Task: estimate the r2SCAN result for ZrSiC2 (space group P3m1) (remark: doubtful).
Answer: hole mass (harmonic mean over directions) 0.425 m_e

Task: estimate the r2SCAN result for Rb2TiCl4Br2 (space group I4/mmm) (+2.4% biaxial strain in the (001) plane).
Answer: volume 30.2 Å³ per atom

Task: estimate the r2SCAN+D3(BJ) result for Pd3Au (space group I4/mmm) (-2.25% (100) biaxial strain, out-of-plane dimension fixed).
Answer: calculated band gap 0.00 eV

Q: What does r2SCAN give for monoclinic ZrO2 (space group P21/c)?
A: The lattice constant a is 5.156 Å, the lattice constant b is 5.229 Å, the lattice constant c is 5.332 Å, the density is 5.770 g/cm³, the mean distance to the nearest neighbour is 2.089 Å and the β of the conventional cell is 99.38 °.
Measurements on ZrO2 (P21/c) find a = 5.147, b = 5.204, c = 5.313 Å (X-ray powder diffraction, on the paper's own axes) and a density of 5.65 g/cm³ (monoclinic).

Q: What does LDA give for CaGa2P2O7 (space group R32)?
A: The hole mass (harmonic mean over directions) is 1.682 m_e.

Task: estimate the HISS result for Ag2Zn2In2Te3Se3 (space group P1).
Answer: energy of mixing from AgZnInTe3 and AgZnInSe3 in the Cm structure 13.45 meV/atom

Q: What does HSE06 give for Na2CdCl4 (space group Cmmm) (on the lattice of Na2CdBr4)?
A: The calculated smallest direct gap is 5.169 eV.

Q: What does PET-OMat-S (machine-learned potential) give for Mn2YBiO6 (space group R3)?
A: The bulk modulus is 112 GPa.

Task: estimate the PET-OMAD-S (machine-learned potential) result for RbTlGe2Cl6 (space group R3).
Answer: energy of formation -1.13 eV per atom

Task: estimate the LDA (VWN) result for CaLuS2 (space group P63/mmc).
Answer: density of states within about 0.2 eV of the Fermi level 0.343 states/eV per atom

Task: estimate the r2SCAN result for Ta3Tl (space group P4/mmm) (P = 3 GPa).
Answer: lowest optical phonon at the zone centre (negative if imaginary) 111.5 cm⁻¹

Q: What does r2SCAN give for CaZn2As2 (space group P-3m1) (-3% (0001) biaxial strain, out-of-plane dimension fixed)?
A: The calculated band gap is 0.99 eV.

Q: What does optPBE-vdW give for AlB2-type MnB2 (space group P6/mmm)?
A: The density of states within about 0.4 eV of the Fermi level is 0.275 states/eV per atom and the largest spin moment on one atom is 2.333 μB.
Experimentally, it has an ordered moment of 2.6 μB (powder, for Mn, neutron diffraction).

Q: What does HSE06 give for LaCo2SiGe (space group I4mm) (remark: without LO-TO splitting)?
A: The top optical phonon is 380 cm⁻¹.

Q: What does HSE06 give for SnPb5O8 (space group P-1)?
A: The calculated band gap is 3.50 eV.

Q: What does r2SCAN give for Sn2Sb2Te3Se2 (space group Cm) (remark: doubtful: the cell and its end members may not have kept one structure)?
A: The energy of mixing from Sn2Sb2Se5 and Sn2Sb2Te5 in the Cm structure is 21.20 meV/atom.